{"compound": "PdNiGeSi", "space_group": "P21", "method": "r2SCAN", "density of states within about 0.2 eV of the Fermi energy [states/eV per atom]": 0.295}
{"compound": "Al4 As3 In4 Sb5", "space_group": "P3m1", "method": "PBE", "theoretical occupied-unoccupied gap [eV]": 0.043}
{"compound": "In2 S1 Se1", "space_group": "Pmn2_1", "method": "PBEsol", "remark": "doubtful", "static dielectric constant κ": 21.6}
{"compound": "L21 LuAu2In", "system": "Pb replacing In, sublattice concentration 1/8", "method": "AM05", "remark": "doubtful: it includes the strain energy of another functional's geometry", "substitution energy E_sub [eV]": 0.72}
{"compound": "NbW2MoS8", "space_group": "P3m1", "system": "neutral Nb-on-W antisite (site 1 of 2), 36-atom cell, from the pure elements", "method": "PBE+D3(BJ)", "ΔE_f [eV]": -0.66}
{"compound": "Hf1 Zr3", "space_group": "Imm2", "method": "PBE", "mean nearest-neighbour (NN) distance of zirconium for a coordination number of 12 [angstrom]": 3.200}
{"compound": "hcp Cd", "system": "(0001) face, 7.9 Å thick layer", "method": "RPBE", "workfunction [eV]": 3.79, "experiment": "Cd (hexagonal close packed, P63/mmc): work function = 4.22 eV"}
{"compound": "Cd3 Mg1 O4", "space_group": "Pm-3m", "method": "PBE+D3(BJ)", "remark": "doubtful: it includes the strain energy of another functional's geometry", "ΔE_f [eV/atom]": -1.41}
{"compound": "Ga1 Li1 O2", "space_group": "I4_1/amd", "method": "LDA", "theoretical lowest direct band-gap energy E_dir [eV]": 3.739, "experiment": "Ga1 Li1 O2 (orthorhombic, Pna21): band gap = 5.6 eV"}
{"compound": "C1 N3 Ti4", "space_group": "Pmmm", "system": "neutral Ti vacancy (site 1 of 3), relative to the pure elements, supercell of 32 atoms", "method": "PBEsol", "remark": "doubtful: it includes the strain energy of another functional's geometry", "ΔE_f [eV]": 5.05}
{"compound": "Ge1 Si1", "space_group": "P6_3mc", "system": "Al replacing Si (site 2 of 2), sublattice concentration 1/16", "method": "AM05", "remark": "doubtful: it includes the strain energy of another functional's geometry", "substitution energy E_sub [eV]": 0.66}
{"compound": "heazlewoodite (Ni3S2)", "system": "(10-11) face, 12.2 Å thick layer", "method": "PBE", "γ_surf [J/m^2]": 0.66}
{"compound": "As2 Ga2 In3 P3", "space_group": "R3m", "method": "PBE+D3(BJ)", "remark": "doubtful: the gap is so narrow that the bands may be crossed or inverted", "theoretical band gap [eV]": 0.12}
{"compound": "Ag1 Cu1 Li2 S2", "space_group": "P-4m2", "method": "PBEsol", "cell volume per atom [Å3/atom]": 15.6}
{"compound": "wurtzite InP", "space_group": "P6_3mc", "system": "(11-20) face, 6.3 Å thick layer", "method": "HSE06@PBE", "theoretical band gap [eV]": 1.90, "experiment": "InP (P63mc): band gap = 1.42 eV (nanostructure, 300 K, photoluminescence)"}
{"compound": "As1 Ga1 In1 Sb1", "space_group": "P3m1", "system": "(11-20) face, 6.5 Å thick layer", "method": "PBE", "CBM depth below vacuum [eV]": 4.17}
{"compound": "Mn2 Ni9 Pt1", "space_group": "Cmmm", "method": "LDA", "net magnetization [μ_B/atom]": 0.85}
{"compound": "Co2 Fe3 Ni1", "space_group": "Cmmm", "system": "(010) face, 11.7 Å thick layer", "method": "PBE", "density of states within about 0.2 eV of the Fermi energy [states/eV per atom]": 0.991, "spin polarization around the Fermi energy [%]": -67.73, "maximum local spin moment [Bohr magnetons]": 2.931}
{"compound": "Ba1 O6 Pb1 Sr1 Ti1", "space_group": "Cm", "method": "SCAN", "remark": "doubtful: it includes the strain energy of another functional's geometry", "ΔE_f [eV/atom]": -2.68}
{"compound": "ZrTiSi2", "space_group": "Pmn21", "method": "PBEsol", "density of states within about 0.2 eV of the Fermi energy [states/eV per atom]": 0.303}
{"compound": "diamond-cubic Ge", "space_group": "Fd-3m", "method": "PET-OMat-S (machine-learned potential)", "cell volume per atom [Å3/atom]": 24.0, "experiment": "volume = 22.64 Å³/atom (298 K, diffraction)"}
{"compound": "Al3 B1 Ga1 In1 N6", "space_group": "Cm", "method": "PBE", "mean nearest-neighbour (NN) distance of gallium for a coordination number of 4 [angstrom]": 1.942}
{"compound": "Ge1 O8 Si2 Sn1", "space_group": "C2", "system": "neutral O self-interstitial, relative to the pure elements, supercell of 24 atoms", "method": "MACE-MPA-0 (machine-learned potential)", "ΔE_f [eV]": 1.53}
{"compound": "Zn2SeTe", "space_group": "R3m", "system": "(11-20) surface, 8.3 Å film", "method": "HSE06", "ionization energy [eV]": 5.97}
{"compound": "GeSb2Se2Te2", "space_group": "R3m", "system": "sheet, 1 layer", "method": "rev-vdW-DF2", "remark": "doubtful", "CBM depth below vacuum [eV]": 4.94}
{"compound": "Ge1 Pt2 Si1", "space_group": "Pmma", "system": "(100) face, 5.0 Å thick layer", "method": "PBEsol", "workfunction [eV]": 4.90}
{"compound": "TaC", "system": "(110) film, about 8 Å thick, with Nb for the outermost Ta", "method": "PBE", "density of states within about 0.2 eV of the Fermi energy [states/eV per atom]": 0.362}
{"compound": "In1 O8 Sc3 Zn2", "space_group": "Cm", "system": "Ti replacing Sc (site 3 of 3), sublattice concentration 1/6", "method": "PET-MAD-S 1.6+D3(BJ) (machine-learned potential)", "substitution energy E_sub [eV]": 0.94}
{"compound": "C1 Si1", "space_group": "P6_3/mmc", "system": "(10-10) face, 7.4 Å thick layer", "method": "PBEsol", "density of states within about 0.2 eV of the Fermi energy [states/eV per atom]": 0.424}
{"compound": "Bi1 Sb1 Se1 Te2", "space_group": "R3m", "system": "ultrathin sheet, 3 monolayers", "method": "HSE06@PBE", "remark": "doubtful", "ionization energy [eV]": 4.82}
{"compound": "As2 W1", "space_group": "C2/m", "method": "PBEsol", "minimum distance between any two atoms [angstrom]": 2.437}
{"compound": "Au1 Sc1 Si1", "space_group": "P-62m", "method": "vdW-DF2", "cell volume per atom [Å3/atom]": 19.1, "experiment": "Au1 Sc1 Si1 (P-6m2): volume = 17.42 Å³/atom (diffraction)"}